Computed values

GGA-PBE predicts that cubic PTO (at 7.5 GPa) (remark: without LO-TO splitting) has a highest phonon wavenumber at q = 0 (without LO–TO splitting) of 502 1/cm. As measured, PbTiO3 (tetragonal perovskite, P4mm) at ambient pressure has a highest zone-centre phonon of 626.8 cm⁻¹ (ceramic, 300 K, unpolarised Raman). PET-OMat-S (machine-learned potential) gives a two-dimensional crystal of boron phosphide (remark: without LO-TO splitting) a highest phonon wavenumber at q = 0 (without LO–TO splitting) of 953 1/cm. GGA-PBEsol gives cubic ThY in Pm-3m, #221 (remark: without LO-TO splitting) a highest phonon wavenumber at q = 0 (without LO–TO splitting) of 131 1/cm. GGA-PBE predicts that a sheet of InGaS2 (remark: without LO-TO splitting) has a highest phonon wavenumber at q = 0 (without LO–TO splitting) of 320 1/cm. GGA-PBEsol gives orthorhombic Zn3S2Se in Imm2, #44 (remark: without LO-TO splitting) a highest phonon wavenumber at q = 0 (without LO–TO splitting) of 325 1/cm. SevenNet-l3i5 (machine-learned potential) gives trigonal ordered AlAs0.5Sb0.5 in P3m1, #156 (remark: without LO-TO splitting) a highest phonon wavenumber at q = 0 (without LO–TO splitting) of 315 1/cm. MACE-MPA-0 (machine-learned potential) gives trigonal CrTiHfN3 in P3m1, #156 (remark: without LO-TO splitting) a highest phonon wavenumber at q = 0 (without LO–TO splitting) of 481 1/cm. GGA-PBEsol predicts that cubic ordered AlSb0.75As0.25 in P-43m, #215 (remark: without LO-TO splitting) has a highest phonon wavenumber at q = 0 (without LO–TO splitting) of 348 1/cm.